rVV10 predicts that hexagonal gadolinium silver germanide (GdAgGe) (space group P-62m, no. 189) has a unit-cell parameter a of 7.281 Å and a lattice constant c of 4.277 Å. As measured, it has a = 7.154, c = 4.237 Å (single crystal, single-crystal X-ray diffraction). mTASK gives wurtzite BeO (space group P63mc) (on the r2SCAN structure) a computed energy gap of 10.25 eV. Experimentally, it has a band gap of 10.6 eV.